| Compound | Symmetry | Case | Functional | Remark | Top optical phonon [cm-1] | observed |
|---|---|---|---|---|---|---|
| In4AlP3Sb2 | Imm2 | at 2 GPa | PBEsol | without LO-TO splitting | 375 | - |
| Hf3ZrGe4Sb4 | I4mm | at 4 GPa | r2SCAN | without LO-TO splitting | 231 | - |
| wurtzite BeS | - | -1.5% biaxial strain in the (11-20) plane | SevenNet-l3i5+D3(BJ) (machine-learned potential) | without LO-TO splitting | 567 | - |
| 4H-SnS2 | P63mc | at 2 GPa | r2SCAN+D3(BJ) | without LO-TO splitting | 372 | SnS2 (P-3m1) at ambient pressure: highest zone-centre phonon = 339 cm⁻¹ (single crystal, room-temperature far-infrared reflectivity) |
| SnPt2Se6 | C2/m | - | rVV10 | without LO-TO splitting | 216 | - |
| Sr2InO3F | P4/nmm | on the lattice of Ba2InO3F | PBEsol | without LO-TO splitting | 567 | - |
| CuGaI4 | I-4 | - | CHGNet 0.3.0+D3(BJ) (machine-learned potential) | doubtful: it relaxed to a cell whose proportions differ from the given one's by over 8%; without LO-TO splitting | 167 | - |
| famatinite-type Cu3AsSe4 | - | - | r2SCAN | without LO-TO splitting | 227 | - |
| LaO2 | P-1 | - | PET-MAD-S 1.6 (machine-learned potential) | without LO-TO splitting | 763 | - |
| AuIn3P2Te2 | P-4m2 | - | PET-MAD-S 1.6 (machine-learned potential) | without LO-TO splitting | 301 | - |
| LiGaSiSe4 | I-4 | - | PBEsol | without LO-TO splitting | 425 | - |
| TiRuCoGa | F-43m | at 8 GPa | HISS | without LO-TO splitting | 304 | - |
| Mo4Rh | R-3m | - | MACE-MPA-0 (machine-learned potential) | without LO-TO splitting | 173 | - |
| CoPt4Ni | P4/mmm | +1.5% uniaxial strain along [100] | EAM (force field) | without LO-TO splitting | 236 | - |
| CaHe2TiF6 | Fm-3m | - | r2SCAN+D3(BJ) | without LO-TO splitting | 657 | - |
| Co2NiGe2 | R3m | at 8 GPa | PBEsol | without LO-TO splitting | 295 | - |
| Ba2LaTaS6 | R-3 | - | r2SCAN+D3(BJ) | without LO-TO splitting | 430 | - |
| AgSn2 | Fm-3m | -0.8% biaxial strain in the (111) plane | HSEsol | without LO-TO splitting | 124 | - |
| Zn2Cu3Ge | R-3m | - | PET-OMat-S (machine-learned potential) | without LO-TO splitting | 348 | - |
| body-centered tetragonal ZnO | - | - | r2SCAN | without LO-TO splitting | 589 | ZnO (P63mc): highest zone-centre phonon = 552 cm⁻¹ (the silent B1 mode, at 10 K, by inelastic neutron scattering, on a single crystal) |
| InSiTe3 | C2/m | - | LDA | without LO-TO splitting | 480 | - |
| PdAuAgIn | I-4m2 | - | HSE06 | without LO-TO splitting | 159 | - |
| CrWN2 | Pmm2 | - | PET-OMAD-S (machine-learned potential) | without LO-TO splitting | 626 | - |
| MgGeBi2 | I-42d | - | PBEsol | without LO-TO splitting | 228 | - |